{"compound": "Na₂PdH₂", "space_group": "I4/mmm", "method": "DFT (r2SCAN)", "DOS near EF (about ±0.2 eV) [states/eV per atom]": 0.061}
{"compound": "Ta2Si", "space_group": "I4/mcm", "system": "at 16 GPa", "method": "DFT (r2SCAN)", "DOS near EF (about ±0.2 eV) [states/eV per atom]": 0.475, "Drude plasma energy ħω_p averaged over directions [eV]": 3.607, "in-plane Drude plasma frequency [eV]": 3.284, "c-axis Drude plasma frequency [eV]": 4.177, "direction-averaged resistivity scaling figure of merit (ρ0λ) [10⁻¹⁶ Ω m²]": 17.50, "in-plane ρλ product [10⁻¹⁶ Ω m²]": 19.00}
{"compound": "LuNi₂Sn", "space_group": "Fm3̄m", "system": "on the lattice of LiNi2Sn", "method": "DFT-LDA", "DOS near EF (about ±0.2 eV) [states/eV per atom]": 0.550, "avg. Fermi velocity vF [10⁵ m/s]": 3.914, "largest single-site spin moment (m_max) [μ_B]": 0.000}
{"compound": "Li₂PtGa", "space_group": "F4̄3m", "method": "optB88-vdW", "DOS near EF (about ±0.2 eV) [states/eV per atom]": 0.346, "avg. Fermi velocity vF [10⁵ m/s]": 8.479}
{"compound": "D022 VAl3", "space_group": "I4/mmm", "method": "r²SCAN+D3(BJ)-ATM", "remark": "doubtful", "DOS near EF (about ±0.2 eV) [states/eV per atom]": 0.155}
{"compound": "YAg₂", "space_group": "I4/mmm", "system": "on the lattice of ScAg2", "method": "DFT (PBE)", "DOS near EF (about ±0.2 eV) [states/eV per atom]": 0.387, "avg. Fermi velocity vF [10⁵ m/s]": 5.927}
{"compound": "Rh", "method": "DFT (PBE)", "DOS near EF (about ±0.2 eV) [states/eV per atom]": 1.364, "avg. Fermi velocity vF [10⁵ m/s]": 5.869, "modulus of rigidity (Hill average) [GPa]": 153.4, "Hill Young's modulus EH [GPa]": 384.0, "C11 [GPa]": 411.8, "C12 [GPa]": 180.8, "experimental value": "shear modulus 153 GPa, Young's modulus 378 GPa, C11 413 GPa (fcc, 300 K), C12 193.5 GPa (single crystal, 300 K)"}
{"compound": "epsilon-HfH₂", "system": "+1.6% biaxial strain in the (001) plane, other dimensions held", "method": "DFT-LDA", "DOS near EF (about ±0.2 eV) [states/eV per atom]": 0.159, "avg. Fermi velocity vF [10⁵ m/s]": 5.231, "Drude plasma energy ħω_p averaged over directions [eV]": 4.042, "in-plane Drude plasma frequency [eV]": 3.999, "c-axis Drude plasma frequency [eV]": 4.125, "direction-averaged resistivity scaling figure of merit (ρ0λ) [10⁻¹⁶ Ω m²]": 19.05}
{"compound": "TiTaCN", "space_group": "P4/mmm", "system": "on the lattice of HfTaCN", "method": "SCAN", "DOS near EF (about ±0.2 eV) [states/eV per atom]": 0.391, "avg. Fermi velocity vF [10⁵ m/s]": 7.312}
{"compound": "Ni₂ZrSi₂", "space_group": "I4/mmm", "method": "DFT (r2SCAN)", "DOS near EF (about ±0.2 eV) [states/eV per atom]": 0.536}
{"compound": "Li₂AuIn", "space_group": "F4̄3m", "method": "revTPSS", "DOS near EF (about ±0.2 eV) [states/eV per atom]": 0.299, "avg. Fermi velocity vF [10⁵ m/s]": 10.82}
{"compound": "rutile-type RuO₂", "system": "-0.5% uniaxial strain along [001]", "method": "DFT-LDA", "DOS near EF (about ±0.2 eV) [states/eV per atom]": 0.570, "energy difference ΔE with respect to the unstrained lattice [meV atom⁻¹]": 0.369, "tension-positive uniaxial stress [GPa]": -2.165}
{"compound": "Nb₂CSn MAX phase", "space_group": "P6₃/mmc", "method": "DFT (r2SCAN)", "DOS near EF (about ±0.2 eV) [states/eV per atom]": 0.402}
{"compound": "VNb₃N₄", "space_group": "P6̄m2", "method": "DFT (PBEsol)", "DOS near EF (about ±0.2 eV) [states/eV per atom]": 0.147}
{"compound": "B2 IrAl", "space_group": "Pm-3m", "system": "at 2.5 GPa", "method": "DFT-LDA", "remark": "doubtful", "DOS near EF (about ±0.2 eV) [states/eV per atom]": 0.269}
{"compound": "Li₃In₂", "space_group": "R3̄m", "method": "SCAN", "DOS near EF (about ±0.2 eV) [states/eV per atom]": 0.199}
{"compound": "H-phase Ti₂AlN", "method": "WC", "DOS near EF (about ±0.2 eV) [states/eV per atom]": 0.461}
{"compound": "L21 TiCu₂Al", "system": "at 4 GPa", "method": "DFT-LDA", "DOS near EF (about ±0.2 eV) [states/eV per atom]": 0.410, "avg. Fermi velocity vF [10⁵ m/s]": 5.038}
{"compound": "V₃Sb", "space_group": "Pm3̄n", "system": "on the lattice of Nb3Sb", "method": "PW91", "remark": "doubtful", "DOS near EF (about ±0.2 eV) [states/eV per atom]": 0.811}
{"compound": "B2 BePd", "method": "WC", "DOS near EF (about ±0.2 eV) [states/eV per atom]": 0.402, "avg. Fermi velocity vF [10⁵ m/s]": 6.028}
{"compound": "NaCl-type CdTe", "method": "DFT (r2SCAN)", "DOS near EF (about ±0.2 eV) [states/eV per atom]": 0.332, "avg. Fermi velocity vF [10⁵ m/s]": 5.359, "relative energy vs. the sphalerite-type polymorph [meV atom⁻¹]": 173.6}
{"compound": "rock-salt ScSe", "system": "+1.5% uniaxial strain along [110], other dimensions held", "method": "DFT (PBE)", "DOS near EF (about ±0.2 eV) [states/eV per atom]": 0.656, "avg. Fermi velocity vF [10⁵ m/s]": 6.116, "Drude plasma energy ħω_p averaged over directions [eV]": 5.731, "direction-averaged resistivity scaling figure of merit (ρ0λ) [10⁻¹⁶ Ω m²]": 9.830, "energy difference ΔE with respect to the unstrained lattice [meV atom⁻¹]": 1.788, "tension-positive uniaxial stress [GPa]": 1.916}
{"compound": "TaW₂MoC₄", "space_group": "Pmm2", "method": "DFT (PBEsol)", "DOS near EF (about ±0.2 eV) [states/eV per atom]": 0.357, "modulus of rigidity (Hill average) [GPa]": 238.0, "Hill Young's modulus EH [GPa]": 588.5, "νH": 0.236, "longitudinal wave velocity of the polycrystalline aggregate [km/s]": 7.093, "transverse sound velocity vt of the polycrystalline aggregate [km/s]": 4.168}
{"compound": "hexagonal YSi₂", "method": "DFT (PBEsol)", "DOS near EF (about ±0.2 eV) [states/eV per atom]": 0.602}